First-principles data

## iron tetraphosphide (space group C2221, no. 20)
r2SCAN+rVV10 results
average volume per atom: 14.0 Å³/atom
measured: volume = 14.13 Å³/atom (diffraction)

## CdMgSe2 (space group Cmc21)
DFT (PBEsol) results
remark: doubtful
mh* (harmonic average over directions): 0.442 m_0

## Ru2BiScO6 (space group C2/m, no. 12)
MACE-MPA-0 (machine-learned potential) results
average volume per atom: 12.1 Å³/atom

## CdZrSi2O7 (space group C2)
GW (G₀W₀@HSE06) results
computed smallest valence-to-conduction band gap at the same k-point: 6.555 eV
median of the energy distribution of optical transitions: 13.25 eV

## Cs2GeClBr5 (space group I4mm, no. 107)
DFT (PBEsol) results
average volume per atom: 33.0 Å³/atom

## CoAl5 (space group P-62m)
SevenNet-0 (machine-learned potential) results
elastic stiffness coefficient c44: 27.86 GPa
Poisson's ratio νH in the Hill approximation: 0.379
polycrystalline P-wave velocity: 6.495 km s⁻¹
transverse sound velocity vt of the polycrystalline aggregate: 2.870 km s⁻¹
θD from elastic constants: 395.1 K

## SmMnSi (space group P4/nmm)
MACE-MPA-0 (machine-learned potential) results
average volume per atom: 19.7 Å³/atom

## PdPt2Ta (space group Pmmn, no. 59), +1.6% biaxial strain in the (001) plane
hybrid DFT (HSE06) results
computed band gap Eg: 0.00 eV

## In4SeS2 (space group R-3m)
r2SCAN+rVV10 results
formation energy: -0.52 eV/atom

## SrBaO2 (space group P4/mmm, no. 123)
DFT (r2SCAN) results
compression modulus: 83 GPa

## Ni4PdCo3 (space group Cm, no. 8)
hybrid DFT (HSE06) results
remark: doubtful: it includes the strain energy of another functional's geometry
formation energy: -0.09 eV/atom

## ε-titanium monoxide
DFT-LDA results
remark: doubtful: it includes the strain energy of another functional's geometry
formation energy: -3.00 eV/atom
measured: TiO (β): formation enthalpy = -538.5 kJ/mol (298 K)

## ScZr5 (space group Cm)
DFT (r2SCAN) results
unit-cell edge length a: 11.71 angstrom
cell length b: 3.248 angstrom
lattice constant c: 7.639 angstrom
mass per unit volume: 5.887 g/cm³
average nearest-neighbour interatomic distance: 3.163 angstrom
conventional unit cell angle β: 103.3 deg

## AsNO (space group I212121)
hybrid DFT (HSE06) results
mass per unit volume: 3.857 g/cm³
average nearest-neighbour interatomic distance: 1.729 angstrom
unit-cell edge length a: 4.813 angstrom
cell length b: 5.116 angstrom
lattice constant c: 7.340 angstrom
mean distance d_avg of the 4 nearest atoms from the As site: 1.733 angstrom

## Ca4ZnPb2 (space group R-3m), on the lattice of Ca4HgPb2
hybrid DFT (HSE06) results
computed band gap Eg: 0.00 eV

## Zn7W (space group Fm-3m, no. 225)
DFT-LDA results
compression modulus: 140 GPa

## SnPbLi2O4 (space group P-6m2, no. 187)
MACE-MPA-0 (machine-learned potential) results
lowest optical-branch frequency at the BZ center (negative for an imaginary mode): 57.53 cm⁻¹

## PbZn3Te4 (space group Pm-3m, no. 221)
MACE-MPA-0 (machine-learned potential) results
formation energy: -0.16 eV/atom

## V3Rh3Co2 (space group Immm), at 4 GPa
DFT (PBEsol) results
computed band gap Eg: 0.00 eV

## Rh2CrZr (space group Pmmm, no. 47)
DFT (r2SCAN) results
average volume per atom: 15.7 Å³/atom

## AlGa4Sb2As3 (space group Imm2, no. 44)
hybrid DFT (HSE06) results
computed smallest valence-to-conduction band gap at the same k-point: 1.035 eV

## Ni5Co5Fe2 (space group C2/m, no. 12)
BEEF-vdW results
remark: doubtful: it includes the strain energy of another functional's geometry
formation energy: 0.00 eV/atom

## AlMg2LiSe4 (space group I-4, no. 82)
DFT (PBEsol) results
total (electronic + ionic) dielectric constant: 7.4

## Co2Ru2NbTi (space group Imm2, no. 44), +0.75% biaxial strain in the (010) plane
r2SCAN+rVV10 results
electronic density of states near the Fermi level (within about 0.2 eV): 1.180 states/eV per atom